First-principles data

When cubic erbium magnesium telluride (Er2MgTe4) (Fd-3m) is calculated with r²SCAN+rVV10, the formation enthalpy is -1.46 eV atom⁻¹.
We ran r2SCAN on the (001) surface of Hf3Pd4P3 (Pnma) (remark: on (001), S next to Pd, H to Hf and Pd) and found that its adsorption energy ΔE_ads of H2S dissociated into neighboring fragments, calculated with r2SCAN is -2.11 eV.
When cubic ordered Ga0.75Al0.25Sb (P-43m) is calculated with derived from HSE06, and from the study of doping limits (r²SCAN+rVV10, against HSE06's band edges), the energy difference between the n-type and p-type doping limits is 1.88 eV.
When monoclinic Rb2Ge2O5 (C2/c) is calculated with HSE06, the calculated band gap Eg is 4.74 eV.
We ran r2SCAN on monoclinic lanthanum palladium arsenide (La28Pd11As) (Cm) and found that its formation enthalpy is -0.57 eV atom⁻¹.
We ran r2SCAN on monoclinic GdFe3Al9 intermetallic (C2/m) and found that its G is 85 GPa and its Young's modulus (Y) is 202 GPa.
When the (201) surface plane of tetragonal titanium tantalum silicide (Ti2TaSi2) (P4/mbm) is calculated with r2SCAN, the workfunction is 4.46 eV.
We ran HSE06, as a correction to r²SCAN+rVV10 on the (110) surface plane of monoclinic InTeS (P2_1/c) and found that its HSE06 ionization potential is 5.26 eV and its HSE06 electron affinity is 4.77 eV.
When L12 Zr3Al is calculated with RPBE (remark: −2.16 eV on another face), the E_ads of OH (RPBE) is -1.936 eV.
We ran an estimate of Ce³⁺'s light (PBEsol ΔSCF and a learned potential's force constants, scaled to measurement) on orthorhombic strontium aluminum sulfide (SrAl2S4) (Cccm) and found that its estimated photon energy of 5d → 4f emission from trivalent cerium is 3.11 eV.
When ZrMo3B2C2 (Amm2) is calculated with r2SCAN, the cell volume per atom is 11.0 Å3/atom.
When orthorhombic tantalum germanide (Ta5Ge) (Cmmm) is calculated with r2SCAN, the compression modulus is 201 GPa.
When tetragonal sodium tungsten nitride (Na6WN4) (P4_2/nmc) is calculated with r2SCAN, the total magnetic moment per atom is 0.00 Bohr magnetons per atom.
We ran r2SCAN on orthorhombic zirconium tin selenide (ZrSnSe4) (Imm2) and found that its formation enthalpy is -0.95 eV atom⁻¹.
We ran r2SCAN on Ba2Zn3Si (Fmmm) and found that its formation enthalpy is -0.32 eV atom⁻¹.
When monoclinic In2TeS2 (Cc) is calculated with r²SCAN+rVV10, the total magnetic moment per atom is 0.00 Bohr magnetons per atom.
We ran PBEsol on L12 ScPt3 (Pm-3m) and found that its compression modulus is 228 GPa.
When the (210) surface plane of cubic barium iridium arsenide (BaIrAs) (P2_13) is calculated with r²SCAN+rVV10, the E_surf is 1.15 J m⁻².
We ran r²SCAN+rVV10 on rhombohedral BiSiTe3 (R-3) and found that its ρ is 6.12 g/cc, its energy relative to competing phases is -39 meV/atom and its cohesive energy Ec is 3.20 eV atom⁻¹.
We ran r2SCAN on tetragonal lithium palladium arsenide (LiPd7As2) (I4/mmm) (species: O2) and found that its energy released on O2 uptake is 7.11 eV per molecule and its first-step gravimetric O2 capacity is 0.9 %.
When the (111) surface plane of orthorhombic barium copper silicide (BaCu3Si2) (Cmcm) is calculated with r2SCAN, the E_surf is 0.78 J m⁻².
We ran r2SCAN on MgZr4N5 (I4/m) and found that its total magnetic moment per atom is 0.00 Bohr magnetons per atom.
When interstitial O in MnFe4Si3 (Amm2) is calculated with r2SCAN, the binding energy of a single interstitial O atom is 1.16 eV, the relaxation volume of one O interstitial is -0.3 Å3 and the net spin moment change of the simulation cell after inserting one oxygen atom is -3.44 Bohr magnetons.
When rhombohedral vanadium molybdenum oxide (V3MoO6) (R3) is calculated with r²SCAN+U, the E_f(V_O) at the surface is 5.15 eV.